First-principles data

With LDA, we obtain for D022 TiAl₃ (I4/mmm) (-0.8% strain applied along the [110] axis) a volume of 15.1 Å³/atom. With GGA-PBEsol, we obtain for Co₆PtNi (P6̄m2) a calculated band gap of 0.00 eV. Calculations on BeCl2 (P-3m1) with r2SCAN+D3(BJ) yield an energy relative to the Ibam structure of 255.2 meV/atom. Calculations on Ga8Se7S (P3m1) with GLLB-SC yield a calculated smallest direct gap of 1.557 eV. Calculations on HfSnS₄ (P3̄m1) with GW (G₀W₀@PBE) yield a calculated band gap of 1.82 eV. Calculations on K₃NaMn₂F₈ (P3̄m1) with PBE+U yield a volume of 18.2 Å³/atom. With GGA-PBEsol, we obtain for TiTaW₂ (P4/mmm) (remark: without LO-TO splitting) a highest zone-center phonon of 268 cm-1. With GGA-PBEsol, we obtain for HfTiB2 (Pmc21) (-2% uniaxial strain along [100]) a density of states within about 0.2 eV of the Fermi level of 0.511 states/eV per atom, an energy relative to the unstrained cell of 7.321 meV/atom and a uniaxial stress, positive in tension of -10.18 GPa. Calculations on HfTiN₂ (P6̄m2) (+2% strain applied along the [11̄00] axis) with GGA-PBE yield a density of states within about 0.2 eV of the Fermi level of 0.262 states/eV per atom, an energy relative to the unstrained cell of 5.829 meV/atom and a uniaxial stress, positive in tension of 8.574 GPa. With GGA-PBEsol, we obtain for BePbSeS (Pmm2) (at the lattice parameters of BeCdSeS) a density of states within about 0.2 eV of the Fermi level of 0.123 states/eV per atom. With GGA-PBE, we obtain for Ni (spins antiparallel between neighbouring (111) planes) a volume of 10.8 Å³/atom. In the lab, Ni (Fm-3m) shows a volume of 10.94 Å³/atom (diffraction). With GGA-PBE, we obtain for CdHgS₂ (Pmn2₁) a density of 5.917 g/cm³, a mean distance to the nearest neighbour of 2.573 Å, a lattice constant a of 4.221 Å, a lattice constant b of 7.291 Å, a lattice constant c of 6.878 Å and a mean distance from the S site to its 4 nearest neighbours of 2.581 Å. Calculations on SnGeSi₄ (P3m1) (+1.5% strain applied along the [11̄00] axis) with r²SCAN yield a calculated band gap of 0.28 eV. With GGA-PBE, we obtain for V₆Co₁₆Ge₇ (Fm3̄m) a calculated gap between filled and empty bands at the mesh's k-points, which can be wider than the band gap (0 if under 0.1 eV) of 0.00 eV. With PBEsol+SOC, we obtain for LiRh (P-6m2) (-3% biaxial strain in the (0001) plane, other dimensions held) a calculated band gap of 0.00 eV. In experiments on unstrained LiRh (P-6m2), the band gap is 0 eV (a metal, no gap). With GGA-PBE, we obtain for rock-salt RbBr (Fm3̄m) (remark: without LO-TO splitting) a highest zone-center phonon of 76 cm-1. In experiments on RbBr (Fm-3m), the highest zone-centre phonon is 88 cm⁻¹ (film, far-infrared transmission). With GGA-PBE, we obtain for InGaAl₂Se₆ (Cm) a density of 4.575 g/cm³, a mean distance to the nearest neighbour of 2.467 Å, a lattice constant a of 18.71 Å, a lattice constant b of 3.816 Å, a lattice constant c of 7.394 Å and a β of the conventional cell of 101.7 °. With MS2, we obtain for rock-salt ZrN (Fm-3m) a volume of 12.0 Å³/atom. Measurements on it find a volume of 11.99 Å³/atom (diffraction). Calculations on WMoS4 (P-6m2) (-1% uniaxial strain along [1-100]) with PBE+D3(BJ) yield a calculated band gap of 0.82 eV. In the lab, unstrained WMoS4 (alloy, P63/mmc) shows a band gap of 1.4 eV (photoluminescence at ambient conditions). Calculations on GeSi₂ (P3̄m1) (+2% (0001) biaxial strain, out-of-plane dimension fixed) with r²SCAN yield an electron effective mass of 0.28 m_e. Calculations on Ga₃Al₂N₅ (R3m) (+1.5% biaxial strain parallel to (0001)) with BLYP+D3(BJ) yield an electron effective mass of 0.22 m_e. With SevenNet-0 (machine-learned potential), we obtain for Nb4AsP3 (C2) a shear modulus (Hill average) of 62.17 GPa and a Young's modulus (Hill average) of 165.8 GPa. Calculations on InGaScAlO6 (Cm) (-1.5% biaxial strain in the (001) plane) with GGA-PBE yield a calculated band gap of 2.87 eV. With GGA-PBEsol, we obtain for a free-standing 2D crystal of VSnSe₄ (ε_yy = +1%, other strain components zero, y in-plane and ⊥ shortest lattice vector) (remark: doubtful) a magnetic moment of 0.13 μB/atom. Calculations on Ga₂AlSb₃ (Cm) with GGA-PBEsol yield a mean distance from the Sb site to its 4 nearest neighbours of 2.656 Å. With PET-MAD-S 1.6 (machine-learned potential), we obtain for AlBN₂ (P3m1) (shear strain of +2.25% between the [11̄00] and [112̄0] directions) an energy relative to the unstrained cell of 1.741 meV/atom and a shear stress of 3.020 GPa. Calculations on Li₂HfMoO₆ (R3) with GGA-PBE yield a formation energy of -2.52 eV/atom. Calculations on Mg₂Cl₃Br (P3m1) with LDA yield a volume of 21.9 Å³/atom. With GGA-PBE, we obtain for K₂PdF₄ (I4/mmm) (at the lattice parameters of K₂NiF₄) a mean distance to the nearest neighbour of 2.214 Å and a mean distance from the Pd site to its 6 nearest neighbours of 2.092 Å. With SevenNet-0+D3(BJ) (machine-learned potential), we obtain for Be₂ZnCd₃Se₆ (P1) a shear modulus (Hill average) of 19.62 GPa, a Young's modulus (Hill average) of 53.01 GPa, a Poisson's ratio (Hill average) of 0.351, a longitudinal speed of sound in a polycrystal of 3.997 km/s, a transverse speed of sound in a polycrystal of 1.917 km/s and an elastic Debye temperature of 225.1 K. Calculations on KScTi₂O₆ (I4̄2m) (pressure: 6 GPa) with GGA-PBEsol yield a change in volume of -2.921 %. With GFN1-xTB (tight binding), we obtain for PbSi₃C₄ (P3m1) (remark: without LO-TO splitting) a highest zone-center phonon of 858 cm-1.